trigonal MgCd<sub>3</sub>SSe<sub>3</sub> (space group P3m1) by r²SCAN+rVV10 -> volume 27.0 Å³ per atom
PuNi3 (space group Pm-3m) by HSE -> volume 14.0 Å³ per atom; vs observed: PuNi3 (R-3m): volume 14.64 Å³/atom (diffraction)
monoclinic Ru<sub>3</sub>OsTe<sub>4</sub>Se<sub>4</sub> (space group C2/m), ε_[100] = -0.75%, uniaxial by r²SCAN -> volume 21.0 Å³ per atom
orthorhombic Ni<sub>2</sub>Pd<sub>4</sub>Ge<sub>3</sub> (space group Amm2), -1% isotropic strain within the (001) plane by r²SCAN -> volume 14.0 Å³ per atom
tetragonal Au<sub>5</sub>Si<sub>3</sub> (space group P4/mmm) by HSE -> volume 16.9 Å³ per atom
tetragonal BaCaP (space group P4/nmm) by r²SCAN -> volume 30.2 Å³ per atom
orthorhombic Na<sub>2</sub>ZnBr<sub>4</sub> (space group Cmmm), -1% isotropic strain within the (001) plane by HSE -> volume 28.3 Å³ per atom; vs observed: unstrained Na2ZnBr4 (Pnma): volume 29.81 Å³/atom (diffraction)
RaO (space group F-43m) by GAM -> volume 29.9 Å³ per atom